Computed values

Calculations on Co2 Fe3 Mn1 Ni10 [P4mm] (middle pair) with DFT (PBEsol) yield a shortest Co···Co pair distance d_min of 3.561 angstrom.

With DFT (r2SCAN), we obtain for a (100) slab of Hf3 O8 Zr1 [Cmmm] (3.4-Å-thick slab) a mean nearest-neighbor separation of 2.043 angstrom, a film thickness (nucleus to nucleus) of 2.558 angstrom and a separation of the closest pair of atoms of 2.029 angstrom.

With vdW-DF-C09, we obtain for a (001) slab of Ge1 O4 Si1 [P2/c] (7.0-Å-thick slab) a CBM depth below vacuum of 4.62 eV.

Calculations on a substitutional Cd impurity at the Y site (CdY) (site 3 of 4) in In1 N2 Y1 [Imm2] (1 out of 8) with r²SCAN+D3(BJ)-ATM (remark: doubtful: it includes the strain energy of another functional's geometry) yield an energy of substitution of 5.75 eV.

With MACE-MPA-0 (machine-learned potential), we obtain for the (100) surface of PbSiGe2 [Pmn21] (4.2 Å film) a γ_surf of 0.41 J/m².

With HSE06@PBE, we obtain for a (11-20) slab of lithium niobite (LiNbO2) (7.3-Å-thick slab) an E_vac − E_VBM of 3.18 eV.

Calculations on Mg3 O5 Zn2 [C2/m] with SevenNet-l3i5 (machine-learned potential) yield a lowest optical phonon frequency at Γ (imaginary shown as negative) of 129.5 cm-1.

With r²SCAN+D3(BJ), we obtain for an atomically thin sheet of F4 V1 [P2_1/c] (layer number N = 1) an E_vac − E_VBM of 8.31 eV.

Calculations on AlInGa2Sb3As [Pm] with PET-MAD-S 1.6 (machine-learned potential) yield a cell volume per atom of 28.9 Å^3/atom.

Calculations on Br substituting for Se (site 6 of 7) in TiPt3SSe7 [Pm] (7.14% Br) with r²SCAN+D3(BJ) (remark: doubtful) yield a mean density of states in a window of roughly ±0.4 eV centred on E_F of 0.239 states/eV per atom.

Calculations on a (0001) slab of hexagonal Na3Sb (14.2-Å-thick slab) with DFT (PBE) (remark: doubtful: it includes the strain energy of another functional's geometry) yield a γ_surf of 0.26 J/m².

With DFT (LDA), we obtain for the (11-20) surface of AlBN2 [P3m1] (4.3 Å film) a CBM depth below vacuum of 3.35 eV.

Calculations on an atomically thin sheet of Nb1 S8 Ta1 W2 with PET-MAD-S 1.6 (machine-learned potential) yield a mixing energy relative to isostructural NbWS4 and TaWS4 sheets of -0.424 meV/atom.

With DFT (PBEsol), we obtain for a substitutional Ta impurity at the Zr site (TaZr) (site 2 of 2) in B8 Hf1 Mo1 Zr2 [Pmmm] (25% Ta-doped) a mean density of states in a window of roughly ±0.4 eV centred on E_F of 0.256 states/eV per atom.

Calculations on CoNiCuAl3 [Amm2] with DFT (PBEsol) yield a mean density of states in a window of roughly ±0.2 eV centred on E_F of 0.441 states/eV per atom.

With DFT (PBE), we obtain for the (001) surface of cubic Na3SbSe4 [I-43m] (14.8 Å film) a calculated band gap E_g of 1.17 eV.

With DFT (LDA), we obtain for C substituting for N (next to 4 Nb and 2 Ta) in TaNbN2 [Pmm2] (25% C) a unit cell dimension a of 2.840 angstrom, a cell parameter along the b axis of 2.939 angstrom, a cell length c of 5.096 angstrom, an average nearest-neighbor distance at the 6-coordinate dopant site of 2.210 angstrom and a lattice volume change on a per-atom basis of 1.238 %.

With DFT (PBEsol), we obtain for a neutral S-on-Mo antisite (SMo) (next to 2 S and 4 Se) in Mo3 S6 Se2 W1 [Pmm2] (supercell size: 24 atoms, reference: pure elements) (remark: doubtful: it includes the strain energy of another functional's geometry) a formation enthalpy of 5.29 eV.

Calculations on a substitutional Ge impurity at the Ga site (GeGa) in a sheet of Ga1 In1 S2 (25% Ge-doped) with DFT (LDA) (remark: doubtful) yield a workfunction of 4.87 eV.

Calculations on Ca1 Mg8 Sr3 [P3m1] with DFT (PBE) (remark: doubtful) yield a mean density of states in a window of roughly ±0.4 eV centred on E_F of 0.753 states/eV per atom.

Calculations on In4ScAlAs2N4 [P3m1] with PET-MAD-S 1.6 (machine-learned potential) yield an E_form of -0.34 eV/atom.

Calculations on the (100) surface of YAgTe2 [P-421m] (3.5 Å film) with MACE-MPA-0 (machine-learned potential) yield a γ_surf of 0.44 J/m².

Calculations on YAl3P3N [Cm] with SCAN (remark: doubtful: it includes the strain energy of another functional's geometry) yield an E_form of -1.04 eV/atom.

Calculations on rutile WO2 with PET-OMAD-S (machine-learned potential) yield a cell volume per atom of 11.0 Å^3/atom. Experimentally, WO2 (P21/c) has a volume of 11.09 Å³/atom (diffraction).

Calculations on a (100) slab of Co1 Ni6 [C2/m] (5.0-Å-thick slab) with DFT (PBEsol) yield a mean nearest-neighbor separation of 2.383 angstrom, a film thickness (nucleus to nucleus) of 4.036 angstrom and a separation of the closest pair of atoms of 2.360 angstrom.

With PW91, we obtain for Mg2 O3 Zn1 [Immm] a calculated min. direct gap of 3.264 eV.

Calculations on a substitutional S impurity at the N site (SN) (next to 2 Hf and 4 Ti) in C2 Hf3 N2 Ti1 [P4mm] (1 out of 8) with SevenNet-0 (machine-learned potential) yield an energy of substitution of 1.08 eV.

Calculations on a substitutional F impurity at the O site (FO) (4-fold site) in yavapaiite-type BaGeP2O8 [C2/m] (1 out of 24) with vdW-DF-cx (remark: doubtful: it includes the strain energy of another functional's geometry) yield an energy of substitution of 1.64 eV.

Calculations on the (001) surface of OsSe2 [Pa-3] (8.9 Å film) with PW91 yield a CBM depth below vacuum of 4.52 eV.

With DFT (PBE), we obtain for a substitutional P impurity at the C site (PC) (site 1 of 3) in 6H-SiC [P6_3mc] (1 out of 24) (remark: doubtful) a total spin magnetic moment of the cell of 0.368 μB and a largest local magnetic moment (spin contribution) of 0.051 μB.

Calculations on a neutral Cl vacancy in α-MgCl2 [R-3m] (36-atom cell) with PBE0@PBE yield a calculated largest E_g near the Fermi energy of 3.865 eV, a calculated ε(lowest unoccupied) − ε(highest occupied) of 2.428 eV, a total spin magnetic moment of the cell of 1 μB and a largest local magnetic moment (spin contribution) of 0.034 μB. Measurements on undoped MgCl2 (R-3m) find a band gap of 9.2 eV.

Calculations on an atomically thin sheet of H2 O2 Zn1 with DFT (PBE) yield a CBM depth below vacuum of 1.65 eV.